First-principles data

1. NaBO2 [Cmc21], +3% uniaxial strain along [010], other dimensions held: DFT (PBEsol) energy relative to the unstrained cell 3.676 meV/atom, uniaxial stress, positive in tension 2.919 GPa
2. Zr4FePd [P4/mmm]: r2SCAN+rVV10 volume 19.1 Å³/atom
3. Fe2Co2PtNi [P4/mmm]: HSEsol volume 12.0 Å³/atom
4. ScAlO3 [R-3]: PET-OMat-S (machine-learned potential) volume 10.3 Å³/atom [experimental value: ScAlO3 (Pnma): volume = 9.30 Å³/atom (283 K, diffraction)]
5. Ru3Zn [P-6m2]: r2SCAN meta-GGA lowest optical phonon at the zone centre (negative if imaginary) 97.41 cm⁻¹
6. Cs3RbS2 [P-4m2]: PET-OMAD-S (machine-learned potential) formation energy -1.06 eV/atom
7. RbCdYBr5Cl [P1], +1% uniaxial strain along [001]: r2SCAN+D3(BJ) calculated smallest direct gap 3.994 eV
8. InGaAlSb3 [Pmm2]: r2SCAN meta-GGA electron effective mass 0.05 m_e
9. TiPtAl [P63/mmc]: WC density of states within about 0.2 eV of the Fermi level 0.688 states/eV per atom
10. NaLi2TaSSe3 [Cm]: DFT-LDA (remark: doubtful: it includes the strain energy of another functional's geometry) formation energy -0.98 eV/atom
11. AgHg2GaSe4 [I-42m]: SOGGA (remark: without LO-TO splitting) highest zone-center phonon 233 cm-1
12. ScSbS3 [R3c]: DFT (PBEsol) lowest optical phonon at the zone centre (negative if imaginary) 54.57 cm⁻¹, mean electronic relative permittivity 11.63, long-wavelength refractive index (mean over directions) 3.410
13. TiSi3O8 [P2/m]: r2SCAN meta-GGA mean distance from the Ti site to its 6 nearest neighbours 1.930 Å
14. CsIO3 [Pmn21]: DSH calculated band gap 5.09 eV [experimental value: CsIO3 (R3m): band gap = 4.2 eV (powder)]
15. Rh4ZnGe2 [P4/mmm]: PET-OMat-S (machine-learned potential) elastic constant C44 70.97 GPa, Poisson's ratio (Hill average) 0.302, longitudinal speed of sound in a polycrystal 5.424 km/s, transverse speed of sound in a polycrystal 2.890 km/s, elastic Debye temperature 392.3 K
16. MgRhPtAl [F-43m]: DFT (PBEsol) elastic Debye temperature 325.1 K